Crystal  Space group  Case  Theory  Volume [Å3/atom]  experiment
ordered Mg0.2Cd0.8S  I-4  -  HSEsol  24.1  -
AlGaLu  Pnma  NM calculation  r²SCAN  19.2  -
MnLaCsSe3  Cmcm  -  r2SCAN+rVV10  32.8  -
WZnO4  F-43m  -  HSE06  25.8  WZnO4 (P2/c): volume = 11.07 Å³/atom (293 K, diffraction)
LuBiO3  R3c  -  r²SCAN  15.2  -
Ga2CuLiTe4  I-42m  -  r2SCAN+rVV10  27.8  -
HfMgO3  R-3  -  r2SCAN+rVV10  11.4  -
CuCo9Zr3Si6  P6/mmm  NM calculation  r²SCAN  12.3  -
UNCl  P4/nmm  -  PBE  20.7  volume = 17.97 Å³/atom (diffraction)
Cu2BaF6  I422  -  HSE06  15.0  -
LaCo2Si3  Cmcm  -  r²SCAN  14.8  -
sulvanite-type TaCu3Se4  -  -  r²SCAN  22.7  -
AgLi4Cl5  I4/m  -  r²SCAN  18.0  -
hcp Tl  -  NM calculation  r²SCAN  30.1  Tl (P63/mmc): volume = 28.57 Å³/atom (297 K, diffraction)
PbCrO4B  Pnma  -  r²SCAN  12.2  volume = 12.00 Å³/atom (diffraction)
CsAlTi2O6  P-1  -  r2SCAN+rVV10  13.8  -
Ar3Rb2K4Te3  I4/mmm  -  r²SCAN  37.7  -
Nb6C3Te5  P31m  -  PBE  22.2  -
SnCrF4  R3  -  PBE  17.1  -
ordered RuSn0.25Si0.75  R3  NM calculation  r²SCAN  14.1  -
InLaTe2  I41md  -  HSE06  31.2  -
V2NiO6  C2/c  -  r2SCAN+U  13.1  V2NiO6 (P-1): volume = 10.88 Å³/atom (diffraction)
AgI  I4/mmm  -  r2SCAN+rVV10  30.6  AgI (P6mm): volume = 34.45 Å³/atom (diffraction)
Mg(ClO4)2·4H2O  C2/m  -  r2SCAN+rVV10  9.7  volume = 10.97 Å³/atom (348 K, diffraction)